Computed values

PBEsol run on Ga2Al2SbPAs2 (space group C2) finished: volume = 23.5 Å³/atom
PBEsol run on Cu3HgC (space group Pm-3m), -2.4% (001) biaxial strain finished: mean density of states in a window of roughly ±0.2 eV centred on EF = 0.280 states/eV per atom
LDA run on LaYCo4Au4As4 (space group Pm) finished: mean density of states in a window of roughly ±0.4 eV centred on EF = 0.784 states/eV per atom, maximum spin magnetic moment on a single atom = 0.001 Bohr magnetons
PET-OMAD-S (machine-learned potential) run on La2NP (space group R-3m), +1% biaxial strain in (0001), no Poisson relaxation (remark: without LO-TO splitting) finished: highest phonon wavenumber at q = 0 (without LO–TO splitting) = 390 cm^-1
PBEsol run on monoclinic HfO2 finished: calculated direct band gap = 4.040 eV [measured: smallest direct gap = 5.61 eV (monoclinic, powder, 300 K, diffuse reflectance)]
GFN1-xTB (tight binding) run on Sn2GeSi (space group R3m), -3% strain applied along the [0001] axis finished: volume = 27.4 Å³/atom
PBEsol run on PtNiGeSi (space group Pmc2_1), +1% (001) biaxial strain finished: unit-cell parameter a = 3.551 Å, b-axis length = 5.953 Å, unit-cell parameter c = 5.361 Å, ρ = 10.39 g/cc, average distance from each atom to its closest neighbor = 2.349 Å, minimum distance from Si to its nearest neighbors = 2.339 Å
PET-OMat-S (machine-learned potential) run on Cu3Co2Ni3 (space group P-4m2) finished: bulk modulus = 179 GPa
r2SCAN run on HfZr4O10 (space group R-3m), under 20 GPa finished: unit-cell parameter a = 3.515 Å, unit-cell parameter c = 43.05 Å, ρ = 7.607 g/cc, average distance from each atom to its closest neighbor = 2.149 Å, minimum distance from Zr to its nearest neighbors = 2.153 Å, d_max from Zr to its first coordination shell = 2.157 Å
PBEsol run on PbTi3O4H6 (space group Fm-3m), at 12 GPa finished: volume = 8.5 Å³/atom
SevenNet-0+D3(BJ) (machine-learned potential) run on SrSc2ZrO6 (space group P4/mmm) finished: volume = 12.7 Å³/atom
PBE run on FePt2Ni (space group P4/mmm) finished: mean density of states in a window of roughly ±0.2 eV centred on EF = 0.768 states/eV per atom, average Fermi velocity = 3.768 10⁵ m/s, spin polarization around the Fermi energy = -53.34 %, maximum spin magnetic moment on a single atom = 3.118 Bohr magnetons
r2SCAN run on HfCr4C5 (space group R-3m) (remark: doubtful) finished: mean density of states in a window of roughly ±0.2 eV centred on EF = 0.306 states/eV per atom
LAK run on Li2NbBiO6 (space group R3) finished: mh* (harmonic average over directions) = 2.013 m_e
PBE run on Zn4S3Te (space group Cm), under 6 GPa finished: calculated direct band gap = 1.011 eV
PBEsol run on YAl3O6 (space group R3) finished: enthalpy of formation = -3.21 eV/atom
PBEsol+U run on MoRu2IrO8 (space group Imm2), at 10 GPa finished: mean density of states in a window of roughly ±0.4 eV centred on EF = 0.422 states/eV per atom
HSE06@PBE run on YGe2SbTe5 (space group P3m1), P3m1 ordered phase, 40% dissimilar pairs (remark: doubtful: the step to a band edge, which was taken from another method's bands, may not hold here) finished: calculated band gap = 0.29 eV
LDA run on TaSbI (space group P3m1), lattice parameters set to TaAsI values finished: mean density of states in a window of roughly ±0.2 eV centred on EF = 0.608 states/eV per atom, average Fermi velocity = 4.943 10⁵ m/s
PBEsol run on Ba8Sb4OH2 (space group I4/mmm), +2.4% (001) biaxial strain finished: mh* (harmonic average over directions) = 0.297 m_e, energy difference ΔE with respect to the unstrained lattice = 9.060 meV atom⁻¹, mean biaxial stress (tension positive) = 1.739 GPa
LDA run on In3Ga3S2Se4 (space group Cm), -3% uniaxial strain along [100] (remark: doubtful: the gap is so narrow that the bands may be inverted) finished: mh* (harmonic average over directions) = 0.097 m_e
rev-vdW-DF2 run on Ga4Se3S (space group P3m1), under +3.6% shear between [11-20] and [0001] finished: calculated direct band gap = 0.718 eV
PBEsol run on WSiO4 (space group Pnna) finished: enthalpy of formation = -1.96 eV/atom
WC run on Rh2ZnGe3 (space group Fmm2), lattice parameters set to Rh2CdGe3 values finished: calculated band gap = 0.00 eV
vdW-DF run on Sc2AuAlGe2 (space group Pmm2) finished: enthalpy of formation = -0.48 eV/atom
MACE-MPA-0 (machine-learned potential) run on NbPtSi (space group F-43m) finished: volume = 17.8 Å³/atom [measured: NbPtSi (Pnma): volume = 15.00 Å³/atom (diffraction)]
PBE run on Ga2AlP3 (space group P3m1) finished: volume = 20.9 Å³/atom
PBE run on Sr2HfTiO6 (space group P4/mmm), at 10 GPa finished: unit-cell parameter a = 5.605 Å, unit-cell parameter c = 3.995 Å, ρ = 6.583 g/cc, average distance from each atom to its closest neighbor = 2.122 Å, minimum distance from Hf to its nearest neighbors = 1.998 Å, d_max from Hf to its first coordination shell = 2.039 Å
PBE run on Na5LiS6 (space group Amm2), -0.75% (001) biaxial strain finished: unit-cell parameter a = 5.277 Å, b-axis length = 13.03 Å, unit-cell parameter c = 7.612 Å, ρ = 1.994 g/cc, average distance from each atom to its closest neighbor = 2.499 Å, minimum distance from Li to its nearest neighbors = 2.744 Å
LDA run on LaHgGa (space group P-6m2) finished: calculated band gap = 0.00 eV
PBEsol run on Al (space group Fm-3m) finished: bulk modulus = 83 GPa [measured: bulk modulus = 70 GPa]
PBE run on BaSrTi2O6 (space group P4/mmm), +2.4% biaxial strain in the (100) plane finished: calculated direct band gap = 1.887 eV [measured: BaSrTi2O6 (alloy, Pm-3m): smallest direct gap = 3.96 eV (film, optical transmittance)]